DFT results

Formula	Symmetry	System	Theory	Remark	Result	experiment
CrInO₃	Pna2₁, no. 33	-	LDA	-	net magnetic moment 0.60 μB/atom	-
rock-salt OSr	Fm3̄m, no. 225	at 5 GPa	PBE	without LO-TO splitting	highest zone-center phonon frequency 238 cm-1	OSr (Fm-3m) at ambient pressure: highest zone-centre phonon 224.2 cm⁻¹ (TO mode)
AsFeS	P2₁/c, no. 14	-1% biaxial strain in the (100) plane	LDA	-	energy relative to the unstrained cell 4.186 meV/atom; mean in-plane stress, positive in tension -4.841 GPa	-
Cd3MgZnSeTe4	C222	-	HSE06@PBE	-	calculated smallest direct gap 1.664 eV	-